DFT results

GeSi5 (11-20) (space group P3m1), H-passivated thin film, t = 7.8 Å | HSEsol | calculated smallest direct gap 1.795 eV
rock-salt SnTe (space group Fm-3m) | PET-OMat-S (machine-learned potential) | volume 32.8 Å³/atom; vs experiment: volume 31.11 Å³/atom (diffraction)
InGaSbAs (space group P3m1), neutral indium vacancy, 36-atom cell, chemical potentials of the pure elements | WC (remark: doubtful: it includes the strain energy of another functional's geometry) | defect formation energy 3.04 eV
Hf3ZrO8 (space group I-42m), neutral Zr interstitial, 24-atom cell, from the pure elements | MACE-MPA-0+D3(BJ) (machine-learned potential) | defect formation energy 4.62 eV
FeC2N2S2 (space group C2/m) | PBEsol | density of states within about 0.2 eV of the Fermi level 0.476 states/eV per atom | spin polarisation near the Fermi level -88.74 % | largest spin moment on one atom 3.274 μB; vs experiment: ordered moment 4.95 μB (for Fe, 10 K, neutron powder diffraction)
hexagonal Y2O3 (11-20) (space group P-3m1), 7.3 Å slab | revTPSS (remark: doubtful: it includes the strain energy of another functional's geometry) | surface energy 1.49 J/m2; vs experiment: Y2O3 (cubic, Ia-3): mean surface energy 1.66 J/m² (surface enthalpy)
Fe2CoPd intermetallic (space group P4/mmm) | EAM (force field) (remark: without LO-TO splitting) | top optical phonon 283 cm-1
FeB4 (space group Pnnm), (010) surface, 10.5 Å film | PBEsol | density of states within about 0.2 eV of the Fermi level 0.312 states/eV per atom
W2SSe3 (space group P-3m1), neutral tungsten vacancy (next to 6 Se), 36-atom supercell | PBE+D3(BJ) (remark: doubtful) | net spin moment of the cell 0.251 μB | largest spin moment on one atom 0.021 μB
GaBP2 (space group R3m) | LAK | mean electron mass 0.33 m_e
Al3InN4 (aluminum indium nitride) (space group Cm), (010) surface, 6.4 Å slab | HSE06 | calculated band gap 2.90 eV
AlGaO3 (aluminum gallium oxide) (space group R3c) | HSE06@PBE | calculated smallest direct gap 6.077 eV; vs experiment: AlGaO3 (alloy, R-3c): band gap 6.45 eV (film, XPS energy-loss onset)
SrAl2Si2 (strontium aluminum silicide) (space group P-3m1), tin incorporated on the aluminum sublattice, 1 out of 12 | r2SCAN | lattice constant a 4.223 Å | lattice constant c 7.410 Å | mean distance from the doped site to its 4 nearest neighbours 2.647 Å | change in volume per atom 1.250 %
gamma-TiAl (101) (space group P4/mmm), 9.2 Å slab | r2SCAN | mean distance to the nearest neighbour 2.773 Å | distance between the film's outermost nuclei 7.019 Å | shortest distance between two atoms 2.747 Å
θ-Al2O3 (100), 11.6 Å slab | PBE | mean distance to the nearest neighbour 1.800 Å | distance between the film's outermost nuclei 9.707 Å | shortest distance between two atoms 1.763 Å
WMo (space group Cmme), (110) surface, 6.4 Å film | PBE+rVV10L (remark: doubtful: it includes the strain energy of another functional's geometry) | surface energy 3.71 J/m2
MoW2N3 (molybdenum tungsten nitride) (space group P31c), tin incorporated on the tungsten sublattice (site 1 of 2), 1 out of 12 | r2SCAN | lattice constant a 4.964 Å | lattice constant c 5.912 Å | mean distance from the doped site to its 6 nearest neighbours 2.438 Å | change in volume per atom 2.993 %
TiSn2S6 (titanium tin sulfide) (space group C2/m), two-dimensional (2D) nanosheet, number of layers: 1 | LDA | ionization energy 6.49 eV
CdPb2Cl6 (space group P-31m) | LDA | mean electron mass 0.40 m_e
ZrS2 (zirconium sulfide) (space group P2_1/c), (010) surface, 12.7 Å slab | PBEsol | electron affinity 3.42 eV
delafossite AgGaO2 (11-20) (space group R-3m), 6.0 Å slab | PBEsol | surface energy 0.97 J/m2
Li4GeS2O2 (space group Cmcm) | PBE | density 2.535 g/cm³ | mean distance to the nearest neighbour 2.023 Å | lattice constant a 9.653 Å | lattice constant b 8.310 Å | lattice constant c 6.417 Å | mean distance from O to its 5 nearest neighbours 2.033 Å
Bi2Se2Te, sheet | PBE0@PBE | ionization energy 6.66 eV
Li15Si4 (lithium silicide) (space group I-43d), arsenic incorporated on the silicon sublattice, 1 out of 8 | r2SCAN (remark: doubtful: it includes the strain energy of another functional's geometry) | substitution energy -2.35 eV